First-principles data

Crystal & Space group & Case & Method & Remark & Result & experimental value \\
\hline
Al4As3Sb & Amm2 & - & mBJ & - & theoretical direct band gap 1.444 eV & - \\
Co₄MnC₂P & I4/mcm & - & DFT-PBE & - & maximum local spin moment 2.060 Bohr magnetons & - \\
InGaAlN3 & Cm & -1.5% biaxial strain in the (001) plane & HSE06@PBE & - & theoretical E_gap 2.4 eV & - \\
ordered HgSe₀.₄Te₀.₆ & R3̄m & - & DFT (LDA) & - & ρ_calc 10.34 g/cm3; average distance from each atom to its closest neighbor 2.890 Å; length of lattice vector a 4.109 Å; c-axis length 50.85 Å; average Hg-site bond length (6 nearest neighbors) 2.917 Å & - \\
ordered Ge₀.₂₅Si₀.₇₅O₂ & Immm & +3% biaxial strain parallel to (010) & PET-OMat-S (machine-learned potential) & without LO-TO splitting & highest optical phonon frequency at Γ 828 1/cm & - \\
In₂Al₃NAs₄ & Cm & - & MACE-MPA-0 (machine-learned potential) & without LO-TO splitting & highest optical phonon frequency at Γ 615 1/cm & - \\
ordered Si₀.₅Sn₀.₅ & Pm3̄m & - & RPBE & doubtful & DOS within ~0.2 eV of E_F 0.534 states/eV per atom & - \\
SrYCoO₄ & Cmmm & Amm2 configuration, 67% heteroatomic pairs & vdW-DF-cx & - & magnetic moment 0.0 μB/atom & - \\
MoReTe₄ & - & 2D sheet, ε = +2.4% along the shortest lattice translation, zero transverse strain & DFT (LDA) & - & work function 4.7 eV & - \\
ordered Hf₀.₅Ti₀.₅Se₂ & P2₁/m & P21/m configuration, 50% heteroatomic pairs & DFT-r2SCAN & doubtful: it includes the strain energy of another functional's geometry & E_f -1.3 eV atom⁻¹ & - \\
MnFe2Ni5 & C222 & +3% biaxial strain in the (001) plane & DFT-PBEsol & - & DOS within ~0.2 eV of E_F 0.914 states/eV per atom; spin polarization around the Fermi energy -51.10 %; maximum local spin moment 3.112 Bohr magnetons; strain energy 21.76 meV/atom; average in-plane stress (σ_xx + σ_yy)/2 (tensile > 0) 10.22 GPa & - \\
Sb2Se3 & - & sheet & PBE+D4 & - & EA 4.8 eV & - \\
AlN & P-6m2 & - & WC & doubtful: it includes the strain energy of another functional's geometry & E − E_ZB 753.4 meV/atom & - \\
NiAgCu₄ & Pm & - & DFT-PBEsol & - & DOS within ~0.2 eV of E_F 0.388 states/eV per atom & - \\
BaCaHf₂O₆ & P4/mmm & - & DFT-r2SCAN & doubtful & hole effective mass m_h* harmonically averaged over directions 1.232 m_0 & - \\
WMoS4 & P-6m2 & -1.2% uniaxial strain along [11-20] & GW (G₀W₀@PBE) & - & theoretical E_gap 1.2 eV & unstrained WMoS4 (alloy, P63/mmc): band gap 1.4 eV (photoluminescence at ambient conditions) \\
Mg₃CuCl₈ & - & 2D sheet, +0.8% in-plane biaxial strain & DFT-PBEsol & - & DOS within ~0.2 eV of E_F 0.363 states/eV per atom; spin polarization around the Fermi energy -98.29 %; maximum local spin moment 0.501 Bohr magnetons & - \\
ordered GaSe₀.₅S₀.₅ & P6̄m2 & under uniaxial strain of +2% in the [11̄00] direction, other dimensions fixed & HSE06@PBE & - & theoretical direct band gap 1.591 eV & - \\
ordered Hf₀.₅Zr₀.₅O₂ & Pc & at a pressure of 7.5 GPa & PET-OMat-S (machine-learned potential) & - & volume per atom 11 Å³/atom & - \\
Ga3Al2InSb6 & Cm & +1.6% uniaxial strain along [100] & DFT-PBEsol & - & DOS within ~0.4 eV of E_F 0.410 states/eV per atom & - \\
Hf2InC MAX phase & P63/mmc & +1.5% biaxial strain in the (0001) plane & PET-MAD-S 1.6 (machine-learned potential) & - & volume per atom 18 Å³/atom & - \\
Ti2N2O & Cmc21 & +2% uniaxial strain along [100] & GLLB-SC & doubtful: the k-points may have missed a band edge, or a crossing of bands & electron effective mass m* 1.07 m_0 & - \\
Bi₅SbS₉ & - & 2D sheet, +3% in-plane biaxial strain & DFT-PBEsol & - & theoretical direct band gap 0.775 eV & - \\
HfMoSe₄ & P3̄m1 & +1.5% equibiaxial strain in (0001), other strain components zero & PBE+D3(BJ) & - & DOS within ~0.4 eV of E_F 0.185 states/eV per atom; strain energy 5.364 meV/atom; average in-plane stress (σ_xx + σ_yy)/2 (tensile > 0) 2.716 GPa & - \\